| formula | space group | case | method | remark | result | lab value |
|---|---|---|---|---|---|---|
| Pb3 S2 Se3 Sn2 | R3m, No. 160 | - | HSE06 | - | calculated min. direct gap 0.350 eV | - |
| Ba2 Cu3 Ni1 Si2 | P3m1, No. 156 | - | MACE-MPA-0 (machine-learned potential) | - | formation energy per atom -0.31 eV/atom | - |
| Ir3GaB | R-3m | - | r²SCAN | - | formation energy per atom -0.25 eV/atom | - |
| Br1 Cl6 Cs2 Cu1 | I4/mmm, No. 139 | +4.5% shear strain between [001] and [100] | r²SCAN | doubtful | hole effective mass (harmonic mean over directions) 0.698 m_e | - |
| Ag2 Cu1 P1 S4 | Ama2, No. 40 | - | MACE-MPA-0 (machine-learned potential) | - | B<sub>0</sub> 55 GPa | - |
| Mn4 Nb5 W1 | P4/mmm, No. 123 | - | PBEsol | - | DOS within ~0.2 eV of E<sub>F</sub> 0.613 states/eV per atom | - |
| SrPbBi2 | P4/mmm | - | HSE06 | - | frequency of the lowest Γ-point optical mode (negative values denote imaginary frequencies) 26.12 cm^-1 | - |
| Ba2ReNiO6 | Fm-3m | - | PBEsol+U | - | magnetization M 0.21 μB/atom | saturation moment per atom 0.1 μB |
| MgGeP2 | I-42d | - | MS1 | - | cell volume per atom 22.1 A^3/atom | - |
| A15 trimolybdenum silicide | Pm-3n, No. 223 | -3% uniaxial strain along [001] | PBEsol | doubtful | DOS within ~0.2 eV of E<sub>F</sub> 0.491 states/eV per atom | - |
| WS3 | P-421m | - | r²SCAN | doubtful: it includes the strain energy of another functional's geometry | formation energy per atom -0.05 eV/atom | - |
| SnPbAs2 | R3m | - | r2SCAN+rVV10 | - | B<sub>0</sub> 61 GPa | - |